First-principles data

crystal, symmetry, case, method, remark, result, experiment
Al6NbTa, "Cmmm, No. 65", -, DFT-PBEsol, -, volume 15.6 Å³ per atom, -
GeSi3, "P-4m2, No. 115", -1.5% biaxial strain in the (001) plane, DFT-HSE06, -, theoretical smallest direct gap 1.351 eV, -
AlNi, "R-3m, No. 166", +1.5% biaxial strain in the (0001) plane, PET-MAD-S 1.6 (machine-learned potential), -, volume 12.5 Å³ per atom, unstrained AlNi (Pm-3m): volume = 11.96 Å³/atom (diffraction)
tetragonal N3Nb4, -, -, PET-MAD-S 1.6 (machine-learned potential), -, volume 12.0 Å³ per atom, -
CoCu, "R-3m, No. 166", -, MEAM (force field), -, elastic Debye temperature 408.8 K, -
MnNa5O5, "C2/c, No. 15", spins alternating (001) planes, DFT-r2SCAN, -, magnetic moment 0.00 μB per atom, -
post-perovskite CaIrO3, -, at 12 GPa, DFT-PBEsol, doubtful, density of states within about 0.2 eV of the Fermi level 0.599 states/eV per atom; largest spin moment on one atom 0.177 μB, -
Li2NbO6Sb, "R-3, No. 148", -, PET-OMat-S (machine-learned potential), -, elastic constant C44 98.56 GPa; Poisson's ratio (Hill average) 0.231; longitudinal speed of sound in a polycrystal 7.290 km/s; transverse speed of sound in a polycrystal 4.313 km/s; elastic Debye temperature 641.5 K, -
BrClLi6O2, "P4/mmm, No. 123", +2% biaxial strain in the (001) plane, MACE-MPA-0 (machine-learned potential), -, volume 12.7 Å³ per atom, -
perovskite F3FeK, -, -, DFT-PBEsol, not the ground state, largest spin moment on one atom 3.531 μB, "ordered moment = 4.4 μB (perovskite, for Fe, neutron diffraction)"
Cu3Te3Y, "R-3, No. 148", -, DFT-PBEsol, -, volume 22.8 Å³ per atom, -
Ag3Cu3Sn2, Pmm2, -1% biaxial strain in the (001) plane, MACE-MPA-0 (machine-learned potential), -, "energy relative to the unstrained cell 0.900 meV/atom; mean in-plane stress, positive in tension -0.835 GPa", -
AlO4P, "I-4, No. 82", +2.4% uniaxial strain along [110], DFT-PBEsol, -, volume 16.1 Å³ per atom, unstrained AlO4P (P3121): volume = 12.86 Å³/atom (diffraction)
Cd2S3SeZn2, "P3m1, No. 156", -, DFT-PBE, without LO-TO splitting, highest zone-center phonon 311 cm⁻¹, -
Sn4S2SeTe, C2/m, -0.5% biaxial strain in the (100) plane, DFT-r2SCAN, -, lattice constant a 14.17 Å; lattice constant b 4.228 Å; lattice constant c 7.285 Å; density 5.751 g/cm³; mean distance to the nearest neighbour 2.911 Å; shortest distance from Te to its first shell of neighbours 3.084 Å, -
Se6SnTiV, "P3m1, No. 156", -, DFT (LDA), doubtful: it includes the strain energy of another functional's geometry, formation energy -0.65 eV per atom, -
SnHfO3, R-3, +1.5% biaxial strain in the (0001) plane, DFT (LDA), -, electron effective mass 0.97 electron masses, -
BiSSbTe2, "R3m, No. 160", +2% biaxial strain in the (0001) plane, DFT (LDA), -, "energy relative to the unstrained cell 5.605 meV/atom; mean in-plane stress, positive in tension 1.526 GPa", -
Ni3Pt, "Fm-3m, No. 225", -, EAM (force field), -, volume 11.4 Å³ per atom, -
InN2Sc, "P3m1, No. 156", -, DFT-PBEsol, -, lowest optical phonon at the zone centre (negative if imaginary) 121.7 cm⁻¹; mean electronic relative permittivity 6.930, -
Ni4PbSi3V4, "P-43m, No. 215", -, DFT-PBE, -, formation energy -0.15 eV per atom, -
HfS4Sn, "P-3m1, No. 164", at 1 GPa, PBE+D3(BJ), -, hole mass (harmonic mean over directions) 0.627 m_e, -
Ag4Bi, "Ccce, No. 68", -, DFT-r2SCAN, -, lattice constant a 5.666 Å; lattice constant b 15.26 Å; lattice constant c 4.959 Å; density 9.923 g/cm³; mean distance to the nearest neighbour 2.846 Å; shortest distance from Ag to its first shell of neighbours 2.816 Å, -
Ga2N5Sc3, "Immm, No. 71", -, DFT-PBEsol, without LO-TO splitting, highest zone-center phonon 646 cm⁻¹, -